| compound | symmetry | system | measured | theory | remark | result |
|---|---|---|---|---|---|---|
| PbMgSe2 | Cm | - | - | r2SCAN+rVV10 | - | density 6.004 g/cm³; mean distance to the nearest neighbour 2.658 Å; lattice constant a 12.29 Å; lattice constant b 4.087 Å; lattice constant c 4.290 Å; β of the conventional cell 90.11 ° |
| ordered Ca$_{0.5}$Sr$_{0.5}$SnO$_3$ | P4/mmm | - | - | DFT (PBEsol) | - | lowest optical phonon at the zone centre (negative if imaginary) -206.4 cm⁻¹ |
| Sn$_3$SeTe$_2$ | P-3m1 | at 1 gigapascals | - | MACE-MPA-0 (machine-learned potential) | - | volume 30.2 Å³ per atom |
| KLaTi2O6 | I-42m | - | - | DFT (PBEsol) | - | formation energy -3.13 eV per atom |
| Hf3Co3GeSi2 | P-62m | - | - | DFT (PBE) | - | density 10.47 g/cm³; mean distance to the nearest neighbour 2.520 Å; lattice constant a 6.306 Å; lattice constant c 3.872 Å; mean distance from the Hf site to its 7 nearest neighbours 2.729 Å |
| PbMg$_5$S$_3$Se$_3$ | Cm | at 4 gigapascals | - | MS2 | - | mean electron effective mass 0.88 electron masses |
| Ca$_2$GaTaN$_4$ | P4mm | cell parameters taken from Sr$_2$GaTaN$_4$ | - | r2SCAN+rVV10 | - | calculated band gap 1.16 eV |
| Fe$_2$Co$_5$Ni | P4/mmm | - | - | PW91 | - | net magnetic moment 1.67 μB per atom |
| hexagonal CdTe | P6$_3$mc | - | CdTe (F-43m): volume = 34.01 Å³/atom (diffraction) | r2SCAN meta-GGA | - | volume 35.3 Å³ per atom |
| Fe6PtMn | P4/mmm | - | - | DFT (PBEsol) | - | density 10.43 g/cm³; mean distance to the nearest neighbour 2.449 Å; lattice constant a 4.032 Å; lattice constant c 5.727 Å; mean distance from the Mn site to its 8 nearest neighbours 2.423 Å |
| CsCu$_3$S$_2$ | P-3m1 | - | - | PBE+D3+SOC | - | calculated smallest direct gap 1.949 eV |
| ZnSiO$_3$ | Imm2 | (100) biaxial strain, ε = +1.2% | - | DFT (PBEsol) | - | hole mass (harmonic mean over directions) 0.963 m_e; energy relative to the unstrained cell 3.306 meV/atom; mean in-plane stress, positive in tension 5.345 GPa |
| YFeCo3B | P6/mmm | - | saturation moment per atom = 0.717 μB | DFT (PBE) | - | net magnetic moment 0.75 μB per atom |
| CoRhAl$_2$ | P4/mmm | - | - | DFT (PBE) | - | elastic constant C12 130.3 GPa; elastic constant C13 124.5 GPa; elastic constant C33 317.7 GPa; elastic constant C44 121.8 GPa; largest spin moment on one atom 0.327 μB; Poisson's ratio (Hill average) 0.258 |
| Mn$_4$N | Pm-3m | - | volume = 11.57 Å³/atom (diffraction) | PW91 | doubtful | volume 10.5 Å³ per atom |
| BNbSi$_2$ | R3m | at 8 gigapascals | - | DFT (PBE) | - | lattice constant a 3.092 Å; lattice constant c 19.21 Å; density 5.006 g/cm³; mean distance to the nearest neighbour 2.263 Å; mean distance from the Nb site to its 3 nearest neighbours 2.289 Å |
| In$_3$PAsSb | P3m1 | - | - | MACE-MPA-0 (machine-learned potential) | - | formation energy -0.17 eV per atom |
| ScInGaN$_3$ | P3m1 | - | - | revPBE | - | mean electron effective mass 0.15 electron masses |
| Pd$_2$Co$_3$ | R-3m | (001) biaxial strain, ε = -0.8% | - | DFT (PBEsol) | - | net magnetic moment 1.18 μB per atom |
| Ti$_3$SiO$_8$ | P2/m | - | - | GFN1-xTB (tight binding) | - | hole mass (harmonic mean over directions) 0.931 m_e |
| TiNbGe$_2$Si$_2$ | C2 | - | - | DFT (PBEsol) | - | volume 14.9 Å³ per atom |
| TiBiAl$_2$O$_6$ | R3 | sheared by +3% between the [11-20] and [1-100] axes | - | MACE-MPA-0 (machine-learned potential) | - | energy relative to the unstrained cell 2.246 meV/atom; shear stress 2.247 GPa |
| ordered Si$_{0.5}$Ge$_{0.125}$Sn$_{0.375}$ | Cm | -2% strain applied along the [100] axis | - | r2SCAN meta-GGA | - | energy relative to the unstrained cell 3.871 meV/atom; uniaxial stress, positive in tension -2.397 GPa |
| ordered Mg$_{0.75}$Zn$_{0.25}$S | Pm-3m | (001) biaxial strain, ε = -1.5% | - | DFT (PBE) | doubtful | lowest optical phonon at the zone centre (negative if imaginary) 30.71 cm⁻¹ |
| Sr$_2$VFeO$_5$ | Fmm2 | - | - | PBE+U | - | volume 14.2 Å³ per atom |
| ordered GaTe$_{0.5}$Se$_{0.5}$ | P3m1 | (0001) biaxial strain, ε = +1.6% | - | r2SCAN+D3(BJ) | - | strain normal to the (0001) plane -0.924 % |
| BiTaO$_4$ | P-4m2 | - | BiTaO4 (P-1): band gap = 2.77 eV (powder, UV-visible diffuse reflectance) | RPBE | - | calculated smallest direct gap 1.464 eV |
| YCo$_5$ | P6/mmm | (10-10) biaxial strain, ε = -1.5% | YCo5 (P6/mmm): net moment = 1.4 μB/atom (at 4 K, by SQUID magnetometry, on a single crystal) | DFT (PBE) | - | net magnetic moment 1.16 μB per atom |
| Pd2Si | Fm-3m | - | Pd2Si (P-62m): volume = 13.94 Å³/atom (diffraction) | DFT (PBEsol) | - | volume 15.1 Å³ per atom |
| WSe$_2$ | - | ultrathin sheet, -1% in-plane biaxial strain | - | HSE06@PBE | - | electron affinity 3.13 eV |
| Sn3CGe2 | Cm | - | - | PET-MAD-S 1.6 (machine-learned potential) | - | lowest optical phonon at the zone centre (negative if imaginary) 44.85 cm⁻¹ |
| Ga$_3$As$_2$Sb | Imm2 | (001) biaxial strain, ε = +1.5% | - | DFT (PBEsol) | doubtful: the gap is so narrow that the bands may be crossed or inverted | calculated band gap 0.02 eV |